With r²SCAN, we obtain for cubic BiRhTe (space group P2_13, no. 198) a density of 10.30 g/cm³, an energy above competing phases of -75 meV/atom and a cohesive energy of 3.75 eV/atom. Experimentally, BiRhTe (pyrite type) has a density of 10.61 g/cm³ (298 K, X-ray density).
Calculations on PtSiS (space group Pca21) with r²SCAN yield a magnetic moment of 0.0 μB per atom.
With r²SCAN, we obtain for Sr8NiN (space group P-3m1) a formation energy of -0.2 eV per atom.
With r²SCAN+rVV10, we obtain for monoclinic Bi2MnO4 (space group P2_1, no. 4) a formation energy of -1.4 eV per atom.
With HSE06, we obtain for rhombohedral Ag3F2 (space group R-3, no. 148) a formation energy of -0.8 eV per atom.
Calculations on AgCoCl3 (space group R32) with a test of r²SCAN+rVV10's magnetic order (no splitting calculated) yield a mean altermagnetic splitting in HSE06 of 0.000 eV.
Calculations on hexagonal BCo4La (space group P6/mmm, no. 191) (double counting: fixed, kelvin: 600) with PBEsol+DMFT at 600 K with a fixed double counting, paramagnetic yield a paramagnet's gap by DMFT of 0.0 eV, a mass enhancement by DMFT of 2.5, an electronic heat capacity coefficient γ by DMFT, per formula unit of 94.1 mJ/(mol K²), a paramagnet's largest lasting local moment along one axis by DMFT of 1.3 μB and a largest instantaneous local moment along one axis by DMFT of 1.74 μB.
Calculations on double perovskite Cl6Cs2NaSb with PBE yield a volume of 33 Å³ per atom.
With r²SCAN+rVV10, we obtain for TlCuS (space group Pnma) a formation energy of -0.4 eV per atom. Measurements on TlCuS (P4/nmm) find a formation enthalpy of -88.31 kJ/mol (298 K, EMF of cells with a Cu+ solid electrolyte).
Calculations on tetragonal Cl4CuFe (space group P-42c, no. 112) with PBE yield a calculated band gap of 0.6 eV.
Calculations on tetragonal O3SrTc with r²SCAN yield a largest atomic moment of 1.49 μB, a magnetisation of 0.00 T and a lead of parallel spins over the best other order of -369 meV per magnetic atom. Experiment gives O3SrTc (perovskite, Pnma) an ordered moment of 1.9 μB (powder, for Tc, earlier experiment).
Calculations on rhombohedral NbNi2ScSn2 (space group R3m, no. 160) with HSE06 yield a calculated least direct gap of 1.35 eV.
Calculations on trigonal FeI4Ti (space group P-3m1, no. 164) with r²SCAN+U+rVV10 yield a volume of 33 Å³ per atom.
With r²SCAN+rVV10, we obtain for rhombohedral HgO2Pb (space group R-3m, no. 166) a density of 9.03 g/cm³, an energy above competing phases of 97 meV/atom and a cohesive energy of 3.15 eV/atom.
Calculations on triclinic ClI7 (space group P1, no. 1) with HSE06 yield a calculated band gap of 1.9 eV.
With r²SCAN+rVV10, we obtain for orthorhombic CdF6HgSr (space group Imm2, no. 44) a density of 6.66 g/cm³, an energy above competing phases of 15 meV/atom and a cohesive energy of 3.84 eV/atom.
With HSE06, we obtain for triclinic K2O7S2 (space group P1, no. 1) a calculated band gap of 7.3 eV.
With PBE, we obtain for monoclinic Cr2KMnTe3 (space group Pm, no. 6) a volume of 25 Å³ per atom.
With r²SCAN, we obtain for triclinic Co3Cu4K4S8 (space group P1, no. 1) a largest atomic moment of 2.35 μB, a magnetisation of 0.15 T, a size of the spin polarisation at Fermi level of 21 % and a lead of parallel spins over the best other order of -24 meV per magnetic atom.
With r²SCAN+U+rVV10, we obtain for monoclinic Cl6Co2Cr (space group C2/m, no. 12) a volume of 21 Å³ per atom.
Calculations on orthorhombic B3LiO5 (space group Pna2_1, no. 33) (gap: HSE06, wavelength: 589, thickness: 500) with an independent-particle absorption spectrum (r²SCAN, shifted to HSE06's gap) yield a calculated height of the onset of absorption above the band gap of 0.85 eV, a refractive index at 589 nm of 1.66 and a birefringence at 589 nm of 0.005. In the lab, B3LiO5 (orthorhombic, Pna21) shows a refractive index of 1.591 (single crystal, at 1064 nm, middle principal value) and a size of the birefringence of 0.046 (single crystal, at 532 nm).
Calculations on hexagonal Nb5Rh (space group P6_3/mmc, no. 194) with PBE yield a formation energy of 0.0 eV per atom.
Calculations on orthorhombic B4ScTa2 (space group Immm, no. 71) with PBE yield a magnetic moment of 0.0 μB per atom.
Calculations on V2F9 (space group R-3) with r²SCAN+U (remark: the magnetic order is undecided) yield a largest atomic moment of 1.51 μB and a magnetisation of 0.06 T.